First-principles data

Within r²SCAN+rVV10, KMgPO4·H2O in Pc, #7 is found to have a volume of 11 Å³/atom. In experiments on KMgPH2O5 (Pmn21), the volume is 10.95 Å³/atom (224 K, diffraction).

ZrPdSn intermetallic in F-43m, #216 was studied in r²SCAN, where its volume equals 21 Å³/atom. When ZrPdSn (F-43m) is measured, the volume is 21.05 Å³/atom (diffraction).

Within r²SCAN+rVV10, AgHg2AlTe4 (silver mercury aluminum telluride) in I-4, #82 is found to have a volume of 32 Å³/atom.

Within r²SCAN, BaGa(BO3)F2 in P63/m, #176 is found to have a volume of 12 Å³/atom. Experiment gives BaGa(BO3)F2 (P63/m) a volume of 12.54 Å³/atom (diffraction).